Computed values

K2Bi8Se13 (C2/m)
functional: HSE
theoretical VBM–CBM gap: 1.30 eV
measured: K2Bi8Se13 (β, P21/m): optical gap 0.59 eV (infrared absorption)

tetragonal Al₂CuAgS₄ (I4̄2m)
functional: DD-r²SCANH with spin-orbit coupling
theoretical VBM–CBM gap: 3.08 eV

tetragonal Al₂Sc₄O (I4/mmm)
functional: r²SCAN
theoretical VBM–CBM gap: 0.00 eV

tetragonal InNaGeSe₄ (I4̄)
functional: DD-RSH-CAM with spin-orbit coupling
theoretical VBM–CBM gap: 3.14 eV

rhombohedral Ti₃Pb₄TeO₁₃ (R3m)
functional: r²SCANh
theoretical VBM–CBM gap: 2.45 eV

wurtzite-stannite CdCu₂GeS₄
functional: DD-RSH-CAM with spin-orbit coupling
theoretical VBM–CBM gap: 2.21 eV
measured: band gap 2.04 eV (powder, external quantum efficiency edge)

monoclinic Pb₃Te₄ (C2/m), non-spin-polarized
functional: r²SCAN+rVV10
theoretical VBM–CBM gap: 0.00 eV

delafossite CuLaO₂
functional: DD-r²SCANH with spin-orbit coupling
theoretical VBM–CBM gap: 4.48 eV

triclinic NbCa₇Si₂N₉ (P1̄)
functional: HSE
theoretical VBM–CBM gap: 2.24 eV

tetragonal PbTe₃ (P4/mmm)
functional: HSE
theoretical VBM–CBM gap: 0.00 eV

SiTeS (P21/c)
functional: DD-r²SCANH with spin-orbit coupling
theoretical VBM–CBM gap: 3.10 eV

PtSnTe (Pca21)
functional: r²SCAN
remark: without spin-orbit coupling
theoretical VBM–CBM gap: 0.06 eV